Calculated properties

With HSE06 hybrid DFT, we obtain for trigonal MoTaC2 in #156 a calculated band-gap energy of 0.00 eV.

With PBEsol+DMFT, we obtain for TiPtSSe3 in Pm (+0.75% biaxial strain in the (100) plane) a largest screened d-shell local moment in the paramagnetic phase of 0.033 Bohr magnetons and an instantaneous d-shell moment (maximum over sites) of 1.477 Bohr magnetons.

With r2SCAN meta-GGA, we obtain for L12 TiAl3 in Pm-3m (+1% biaxial strain in the (001) plane, other dimensions held) a lowest optical-branch frequency at the BZ center (negative for an imaginary mode) of 260.5 1/cm.

With DFT (PBEsol), we obtain for orthorhombic Ca2Pd2Cu in #71 a N(E) within ~0.2 eV of EF of 0.344 states/eV per atom, an isotropic shear modulus μ (Hill approximation) of 30.08 GPa, a Hill-averaged Young's modulus of 79.65 GPa, a direction-averaged Drude plasma frequency of 4.670 eV, a ρ × λ (directional average) of 16.30 10⁻¹⁶ Ω m² and a νH of 0.324.

With r2SCAN meta-GGA, we obtain for orthorhombic Ta3AlC in #63 a N(E) within ~0.2 eV of EF of 0.338 states/eV per atom.

With rSCAN, we obtain for monoclinic In2AsSb in #8 (remark: doubtful: it includes the strain energy of another functional's geometry) a heat of formation of -0.30 eV/atom.

With HSEsol, we obtain for cubic Cs2NaZnF6 in #225 (at 16 GPa) a volume of 13.0 A^3/atom.

In experiments on InGaO3 (P63/mmc), the volume is 11.42 Å³/atom (diffraction). With DFT (PBEsol), we obtain for hexagonal InGaO3 in #194 a volume of 11.5 A^3/atom.